DFT results

ZnRh2Ga [Fm-3m] was studied in r²SCAN, where its density equals 10.61 g/cm³, its mean distance to the nearest neighbour equals 2.587 Å, its lattice constant a equals 5.975 Å and its mean distance from the Rh site to its 8 nearest neighbours equals 2.587 Å.

Within r²SCAN, YCuPb5 [P4/mmm] is found to have a density of 10.27 g/cm³, a mean distance to the nearest neighbour of 3.042 Å, a lattice constant a of 4.761 Å, a lattice constant c of 8.480 Å and a mean distance from the Pb site to its first shell of neighbours of 3.357 Å.

Within PBEsol, Y3Ag4InTe8 [C2/m] is found to have a density of 5.324 g/cm³, a mean distance to the nearest neighbour of 2.701 Å, a lattice constant a of 15.34 Å, a lattice constant b of 8.818 Å, a lattice constant c of 9.949 Å and a β of the conventional cell of 121.8 °.

Au3TaSeTe3 [R3m] was studied in r²SCAN, where its density equals 8.457 g/cm³, its mean distance to the nearest neighbour equals 2.616 Å, its lattice constant a equals 8.716 Å, its lattice constant c equals 11.04 Å and its mean distance from the Ta site to its 10 nearest neighbours equals 2.935 Å.

CaRbCsH4 [No. 107] was studied in PBEsol, where its density equals 2.899 g/cm³, its mean distance to the nearest neighbour equals 2.468 Å, its lattice constant a equals 4.488 Å, its lattice constant c equals 14.93 Å and its mean distance from the Rb site to its 9 nearest neighbours equals 3.116 Å.

AuSn [Pm-3m] was studied in r²SCAN, where its density equals 12.04 g/cm³, its mean distance to the nearest neighbour equals 3.047 Å, its lattice constant a equals 3.518 Å and its shortest distance from Au to another atom equals 3.047 Å. Experimentally, AuSn (P63/mmc) has a density of 11.833 g/cm³ (287.8 K, specific gravity of alloy at this composition).

Within rVV10, Ge3SSeTe4 [No. 156] is found to have a density of 5.606 g/cm³, a mean distance to the nearest neighbour of 2.800 Å, a lattice constant a of 3.797 Å, a lattice constant c of 19.91 Å and a mean distance from the Ge site to its first shell of neighbours of 2.860 Å.

Within r²SCAN, MnZn5 [Cmmm] is found to have a density of 7.595 g/cm³, a mean distance to the nearest neighbour of 2.651 Å, a lattice constant a of 3.837 Å, a lattice constant b of 11.16 Å, a lattice constant c of 3.897 Å and a mean distance from the Mn site to its 12 nearest neighbours of 2.703 Å.

Sr2AuO2I [R-3m] was studied in r²SCAN, where its density equals 5.914 g/cm³, its mean distance to the nearest neighbour equals 2.395 Å, its lattice constant a equals 4.127 Å, its lattice constant c equals 30.34 Å and its mean distance from the I site to its 18 nearest neighbours equals 3.822 Å.

Ca4In [I4/m] was studied in r²SCAN, where its density equals 2.466 g/cm³, its mean distance to the nearest neighbour equals 3.311 Å and its mean distance from the In site to its 8 nearest neighbours equals 3.311 Å.

Within r²SCAN, Cr4PdGaS8 [F-43m] is found to have a density of 4.238 g/cm³, a mean distance to the nearest neighbour of 2.342 Å, a lattice constant a of 10.01 Å and a mean distance from the Pd site to its 4 nearest neighbours of 2.360 Å.

Within r²SCAN, TiTaWCu [F-43m] is found to have a density of 12.70 g/cm³, a mean distance to the nearest neighbour of 2.725 Å, a lattice constant a of 6.292 Å and a mean distance from the Cu site to its 8 nearest neighbours of 2.725 Å.

Tl2In2Br5Cl [P1] was studied in PBEsol, where its density equals 5.154 g/cm³, its mean distance to the nearest neighbour equals 2.802 Å, its lattice constant a equals 7.719 Å, its lattice constant b equals 7.806 Å, its lattice constant c equals 7.904 Å and its mean distance from Cl to its nearest neighbour equals 2.565 Å.

TbSBr [No. 129] was studied in PBEsol, where its density equals 6.627 g/cm³, its mean distance to the nearest neighbour equals 2.765 Å, its lattice constant a equals 4.279 Å, its lattice constant c equals 7.415 Å and its mean distance from the Br site to its 8 nearest neighbours equals 3.003 Å. Experiment gives TbSBr (monoclinic, P21/c) a density of 5.79 g/cm³ (X-ray density).

Ni6Ru3WMo2 [No. 12] was studied in r²SCAN, where its density equals 11.46 g/cm³, its mean distance to the nearest neighbour equals 2.561 Å, its lattice constant a equals 9.137 Å, its lattice constant b equals 5.135 Å, its lattice constant c equals 6.373 Å and its β of the conventional cell equals 92.21 °.

Sc4SSe5 [No. 12] was studied in r²SCAN, where its density equals 4.234 g/cm³, its mean distance to the nearest neighbour equals 2.630 Å, its lattice constant a equals 16.61 Å, its lattice constant b equals 3.817 Å, its lattice constant c equals 7.737 Å and its β of the conventional cell equals 104.0 °.

SrPd [Cmcm] was studied in r²SCAN, where its density equals 5.939 g/cm³, its mean distance to the nearest neighbour equals 2.980 Å, its lattice constant a equals 4.236 Å, its lattice constant b equals 11.33 Å, its lattice constant c equals 4.523 Å and its mean distance from the Pd site to its 2 nearest neighbours equals 2.775 Å. Measurements on SrPd (Cmcm) find a = 4.19, b = 11.31, c = 4.52 Å (on the paper's own axes).

AgAuO2 [Cmcm] was studied in HSE06, where its density equals 8.676 g/cm³, its mean distance to the nearest neighbour equals 2.115 Å, its lattice constant a equals 3.822 Å, its lattice constant b equals 11.42 Å, its lattice constant c equals 5.908 Å and its mean distance from the Ag site to its 6 nearest neighbours equals 2.577 Å.

RbSbO2 [No. 15] was studied in r²SCAN, where its density equals 4.709 g/cm³, its mean distance to the nearest neighbour equals 2.184 Å, its lattice constant a equals 7.999 Å, its lattice constant b equals 9.022 Å, its lattice constant c equals 5.596 Å and its β of the conventional cell equals 123.3 °.

Within r²SCAN, SnCSi [No. 164] is found to have a density of 5.046 g/cm³, a mean distance to the nearest neighbour of 2.008 Å, a lattice constant a of 3.648 Å, a lattice constant c of 9.070 Å and a mean distance from the C site to its 4 nearest neighbours of 2.148 Å.

Within r²SCAN, La3Tl3SeS2Te3 [Cm] is found to have a density of 6.272 g/cm³, a mean distance to the nearest neighbour of 3.103 Å, a lattice constant a of 7.789 Å, a lattice constant b of 13.49 Å, a lattice constant c of 8.260 Å and a β of the conventional cell of 108.4 °.

GaAg3Ca [No. 107] was studied in PBEsol, where its density equals 7.095 g/cm³, its mean distance to the nearest neighbour equals 2.677 Å, its lattice constant a equals 4.129 Å, its lattice constant c equals 11.90 Å and its mean distance from the Ca site to its 18 nearest neighbours equals 3.481 Å.

ScYSrTe4 [No. 10] was studied in HSE06, where its density equals 4.827 g/cm³, its mean distance to the nearest neighbour equals 3.026 Å, its lattice constant a equals 7.451 Å, its lattice constant b equals 4.357 Å, its lattice constant c equals 8.105 Å and its β of the conventional cell equals 106.9 °.

Within HSE06, Al4PbSb4S [No. 160] is found to have a density of 4.539 g/cm³, a mean distance to the nearest neighbour of 2.617 Å, a lattice constant a of 4.404 Å, a lattice constant c of 54.50 Å and a mean distance from the Pb site to its 4 nearest neighbours of 2.901 Å.